DFT-PBEsol gives Hg1 S1 Te1 Zn1 (space group No. 156) (biaxial ε∥ = +1.5%, (0001) plane) a cell volume per atom of 27 Å3/atom. SevenNet-l3i5 (machine-learned potential) predicts that Ge1 Ir1 Ru1 Si1 (space group No. 99) (biaxial ε∥ = -1%, (001) plane) (remark: without LO-TO splitting) has a highest optical phonon frequency at Γ of 332 1/cm. GFN1-xTB (tight binding) gives C1 Ge6 Si5 (space group No. 156) (pressure: 5 GPa) a cell volume per atom of 20 Å3/atom. DFT (LDA) predicts that Ge2 Sb1 Te5 V1 (space group No. 156) (+1.6% biaxial strain parallel to (0001), zero out-of-plane strain) has a net spin moment of 0.2 μB/atom. DFT-HSE06 predicts that Hf2N2O (space group C2/c) (-2% biaxial strain in the (001) plane) has a theoretical band-gap energy of 3.2 eV. DFT-PBE gives Sm4Mn3Sb8 (space group I-42m) an E_f of -0.6 eV/atom. PET-OMat-S (machine-learned potential) gives Fe3 Ru1 Si4 (space group No. 146) (biaxial ε∥ = +1%, (0001) plane) a cell volume per atom of 12 Å3/atom. DFT-PBEsol predicts that Fe2 Pd3 Pt3 (space group No. 99) (biaxial ε∥ = +2.4%, (001) plane) has a cell volume per atom of 14 Å3/atom. Experiment gives HfC (Fm-3m) a shear modulus of 193 GPa (polycrystal, 298 K, C/Hf 0.967, adjusted to zero porosity) and a Young's modulus of 410 GPa (ceramic). DFT-PBEsol gives zinc-blende hafnium(IV) carbide (space group No. 216) a Voigt–Reuss–Hill shear modulus of 21.42 GPa, an aggregate Young's modulus Y (VRH) of 61.62 GPa, a stiffness matrix element C11 of 172.1 GPa, a stiffness matrix element C12 of 164.4 GPa and a stiffness matrix element C44 of 54.32 GPa. DFT-r2SCAN predicts that Al1 N4 Sc2 Y1 (space group No. 123) has an E_f of -1.8 eV/atom. As measured, CsPbBr3 (Pm-3m) has a volume of 40.45 Å³/atom (diffraction). PET-OMAD-S (machine-learned potential) gives cubic caesium lead bromide (space group No. 221) a cell volume per atom of 41 Å3/atom. GFN1-xTB (tight binding) gives Al2 As4 Ga4 P1 Sb1 (space group No. 5) (biaxial ε∥ = -2%, (001) plane) a cell volume per atom of 23 Å3/atom.